At the r2SCAN+U level, alpha-MnMoO4 shows an E_f of -2.05 eV per atom. As measured, it has a formation enthalpy of -1191.6 kJ/mol (monoclinic, 298 K). According to r2SCAN meta-GGA, NdMoN3 [R-3c] has a volumetric mass density of 7.59 g/cm3 and a Fermi-level density of states of 0.186 per eV per atom. At the r2SCAN meta-GGA level, RbV4O10 [C2/m] shows a rigidity modulus of 34 GPa and a Young's modulus E of 87 GPa. According to r2SCAN+U, MnPt2O6 [Pnnm] has a computed direct gap Eg^dir of 0.34 eV. According to r2SCAN meta-GGA, Fe2MnSn [P4/mmm] has a magnetization M of 2.12 Bohr magnetons per atom. Experiment gives Fe2MnSn (P63/mmc) a saturation moment per atom of 1.468 μB (polycrystal, 10 K). According to r2SCAN meta-GGA, the (211) Ca6GeO8 surface [Fm-3m] has a surface energy of 1.40 J/m^2. According to r2SCAN meta-GGA, β-NaAlO2 has a high-frequency dielectric constant ε∞ (r2SCAN) of 2.49. According to r2SCAN meta-GGA, the (101) surface of La8LuSc7SbAsSe12S8Br2 [P1] has a surface energy of 0.65 J/m^2. According to HSEsol, CaBi2O6 [P-31m] has an E_f of -1.36 eV per atom. At the r2SCAN meta-GGA level, Ag6Mo2O9 [R-3m] shows an E_f of -1.06 eV per atom. According to r2SCAN meta-GGA, TiAu2 [I4/mmm] (spin-restricted) has a volumetric mass density of 14.55 g/cm3, an energy of cohesion of 4.31 eV per atom and a Fermi-level density of states of 0.708 per eV per atom. According to r2SCAN+rVV10, InHf2S4 [P2/m] has a volumetric mass density of 5.92 g/cm3, an energy above the convex hull of competing phases of 67 meV per atom, an energy of cohesion of 5.53 eV per atom and a Fermi-level density of states of 0.33 per eV per atom. According to r2SCAN+rVV10, Ag11Cd6HfSn5MoTe12Se12 [P1] has a cell volume per atom of 30.3 Å3/atom. According to r2SCAN meta-GGA, Ca2(O2)(OH)2 [R-3m] has a volumetric mass density of 2.54 g/cm3, an energy above the convex hull of competing phases of 51 meV per atom and an energy of cohesion of 4.55 eV per atom. At the PBE0 level, monazite-type NdAsO4 (remark: 4f moments left out) shows a magnetization M of 0.00 Bohr magnetons per atom. At the r2SCAN+rVV10 level, the (10-14) RbDyS2 surface [R-3m] (remark: 4f levels left out) shows an IP of 4.80 eV.